Calculated properties

K4CdAs2 [R-3m, No. 166] / GGA-PBEsol / volume: 37 Å³ per atom [expt.: volume 38.42 Å³/atom (diffraction)]
chalcopyrite CdSnAs2, +3% biaxial strain in the (001) plane / HSE06 hybrid DFT / volume: 29 Å³ per atom